Calculated properties

## Al2Mg, (11-20)-oriented slab, ~7 Å thick ({110} of the parent cubic lattice), outermost Al replaced by In
PW91 results
remark: doubtful
density of electronic states g(E) within roughly 0.2 eV on either side of the Fermi level: 0.498 states/eV per atom

## Al2GaP3 [P3m1]
GGA-PBEsol results
volume per atom: 20 Å³/atom

## Mn3Sn [P63/mmc], (0001) surface, 8.6 Å film
GGA-PBE results
theoretical Eg: 0.0 eV
measured: bulk Mn3Sn (P63/mmc): band gap 0 eV (a metal, no gap)

## Zn8CdMgSe10 [Pm]
PBEsol+D3(BJ) results
electron effective mass: 0.10 m_e

## SnTaSe4 [P2/m], two-dimensional crystal, 1L nanosheet
optB88-vdW results
heat of formation: -0.4 eV per atom

## Ta3Nb4VN8 [Cm], neutral V-on-Nb antisite (site 4 of 4), 32-atom cell
r2SCAN+SOC results
density of electronic states g(E) within roughly 0.4 eV on either side of the Fermi level: 0.099 states/eV per atom

## (001) Nb3CN2 surface [Immm], film 14.1 angstroms in thickness
GGA-PBEsol results
γ_surf: 2.1 J/m²

## RuCu [P4/mmm]
GGA-PBE results
density of electronic states g(E) within roughly 0.4 eV on either side of the Fermi level: 1.178 states/eV per atom

## (001) copper diphosphide surface [P2_1/c], film 13.9 angstroms in thickness
GGA-PBE results
remark: doubtful: the gap is so narrow that the bands may be crossed or inverted
theoretical Eg: 0.1 eV
measured: bulk CuP2 (P21/c): band gap 1.51 eV (optical absorption edge at room temperature)

## Zn8S7Se [Pm]
GGA-PBE results
lattice parameter along the a axis: 6.698 Å
b: 3.867 Å
unit cell dimension c: 12.69 Å
interaxial angle β in the conventional cell: 90.00 °

## ZrMoW2Te8 [Pm]
optB88-vdW results
density of electronic states g(E) within roughly 0.4 eV on either side of the Fermi level: 0.502 states/eV per atom

## beta-NaS [P63/mmc], (11-20) surface, 4.5 Å film
GGA-PBE results
γ_surf: 0.3 J/m²

## Sc3In2N5 [I4/mmm], (110) surface, 9.1 Å film
vdW-DF-C09 results
electron affinity χ: 3.3 eV

## (100) CsO3Cl surface [Pmn2_1], film 13.1 angstroms in thickness
GGA-PBEsol results
VBM depth below vacuum: 6.3 eV

## Cd3S2Se [P3m1], (11-20) surface, 6.4 Å film
GGA-PBE results
electron affinity χ: 4.2 eV

## PbCa2F6 [P-3m1], (10-10) surface, 6.8 Å film
PBEsol+D3(BJ) results
electron affinity χ: 1.9 eV